GaTiLa2O6 in No. 123, at 10 gigapascals / CHGNet 0.3.0 (machine-learned potential) / mean atomic volume: 11.6 Å³ per atom
TaScBa2O6 in No. 123 / LDA / mean atomic volume: 13.6 Å³ per atom
NiIrSr2O6 in No. 87 / GGA-PBE / mean atomic volume: 12.4 Å³ per atom
Bi2ScSbSe6 in No. 160 / PBE+D3(BJ) / mean atomic volume: 26.6 Å³ per atom
cubic Laves phase Zn2Hf / SevenNet-0 (machine-learned potential) / mean atomic volume: 16.6 Å³ per atom [measured: volume 16.34 Å³/atom (diffraction)]
Pd3TaTi2Ge3 in No. 38, biaxially strained by -1.5% in the (100) plane / r²SCAN / mean atomic volume: 15.4 Å³ per atom
Zn4MgS5 in No. 160 / SevenNet-0 (machine-learned potential) / mean atomic volume: 20.8 Å³ per atom
ReMo2ZrS8 in No. 156, biaxially strained by -1.2% in the (0001) plane / GFN1-xTB (tight binding) (remark: doubtful: it relaxed to a cell whose proportions differ from the given one's by over 8%) / mean atomic volume: 18.1 Å³ per atom
SnSSe in No. 156, P3m1-ordered, unlike-pair fraction 40% / PBE+D3(BJ) / mean atomic volume: 23.9 Å³ per atom
CuPtCo in No. 156, biaxially strained by +3% in the (0001) plane / PET-OMat-S (machine-learned potential) / mean atomic volume: 13.6 Å³ per atom
In4GaP4As in Cm, -2% biaxial strain in the (001) plane / SevenNet-l3i5 (machine-learned potential) / mean atomic volume: 25.3 Å³ per atom
GaAl2P2As in Imm2 / GFN1-xTB (tight binding) / mean atomic volume: 21.9 Å³ per atom